How well do first-principles methods describe K2VF5·H2O (C2/c)?

Volume
- calculated, r2SCAN+U: 13.56 Å³/atom
- lab: 13.87 Å³/atom (293 K, diffraction)